{"formula": "BaSrCoWO6", "sg": "R3m", "xc": "r2SCAN+U shifted to the HSE06 gap", "direct-transition absorption onset at α = 10 × 10⁴ cm⁻¹ [eV]": 4.04, "absorption coefficient at 589 nm from direct transitions [per μm]": 0.00, "theoretical maximum power conversion efficiency of a 0.5 μm thick solar cell from direct absorption [%]": 0.9}
{"formula": "NaYB12", "sg": "Fm-3m", "xc": "r2SCAN", "interband ε2 at 3 eV": 9.4, "interband ε2 at 5 eV": 8.1}
{"formula": "MgPtCuZn", "sg": "I-4m2", "xc": "r2SCAN", "Pt 5d electron count per atom (filled states)": 9.4, "centre of gravity of the occupied Pt 5d states with respect to the Fermi energy [eV]": -3.59, "Cu 3d electron count per atom (filled states)": 9.8, "centre of gravity of the occupied Cu 3d states with respect to the Fermi energy [eV]": -3.21, "Zn 3d electron count per atom (filled states)": 10, "centre of gravity of the occupied Zn 3d states with respect to the Fermi energy [eV]": -7.66}
{"formula": "C6H17GeN3S3", "sg": "P-1", "xc": "r2SCAN+rVV10", "Ge 4p electron count per atom (filled states)": 2.1, "mean energy of the filled germanium 4p states measured from the valence band edge [eV]": -5.10, "C 2p electron count per atom (filled states)": 2.8, "mean energy of the filled carbon 2p states measured from the valence band edge [eV]": -5.92, "S 3p electron count per atom (filled states)": 4.7, "mean energy of the filled sulfur 3p states measured from the valence band edge [eV]": -1.33}
{"formula": "Sr3Sc2Se6O18", "sg": "R-3c", "xc": "r2SCAN shifted to the HSE06 gap", "direct-transition absorption onset at α = 1 × 10⁴ cm⁻¹ [eV]": 5.55, "theoretical offset of the absorption onset above the band gap [eV]": 0.05, "direct-transition absorption onset at α = 10 × 10⁴ cm⁻¹ [eV]": 5.70, "absorption coefficient at 589 nm from direct transitions [per μm]": 0.00, "theoretical maximum power conversion efficiency of a 0.5 μm thick solar cell from direct absorption [%]": 0.0}
{"formula": "CoYLa3", "sg": "C2/m", "xc": "r2SCAN", "N_5d(EF) of La in states/(eV·La atom)": 0.96, "N_4f(EF) of La in states/(eV·La atom)": 0.11, "N_4d(EF) of Y in states/(eV·Y atom)": 0.81, "N_3d(EF) of Co in states/(eV·Co atom)": 0.40}
{"formula": "RhCuTe4", "sg": "P2/m", "xc": "r2SCAN+rVV10", "reflectivity at 450 nm [%]": 55, "reflectivity at 550 nm [%]": 58, "reflectivity at 633 nm [%]": 57, "reflectivity at 650 nm [%]": 57}
{"formula": "CH3NH3F", "sg": "R3m", "xc": "r2SCAN+rVV10", "valence-band separation Ev1 − Ev2 [eV]": 0.22}
{"formula": "CaMn2As2", "sg": "P-3m1", "xc": "GW (G0W0@r2SCAN)", "theoretical minimum direct band gap [eV]": 1.91, "theoretical Eg^SOC [eV]": 0.85, "VBM quasiparticle weight Z": 0.73, "quasiparticle renormalization factor Z at the CBM": 0.72}
{"formula": "InCrVF6", "sg": "P312", "xc": "r2SCAN + SOC", "m_orb(Cr) for M ∥ c [μ_B]": -0.026, "m_orb(V) for M ∥ c [μ_B]": -0.029, "orbital moment μL of Cr with magnetisation parallel to [1 −1 0] [μ_B]": -0.026, "orbital moment μL of V with magnetisation parallel to [1 −1 0] [μ_B]": -0.026}
{"formula": "YBO3", "sg": "Ama2", "xc": "r2SCAN", "volume per atom [Å3/atom]": 11.8, "observed": "YBO3 (Cmcm): volume = 10.89 Å³/atom (diffraction)"}
{"formula": "GaCoMnV", "sg": "P-43m", "xc": "r2SCAN", "incompressibility [GPa]": 96}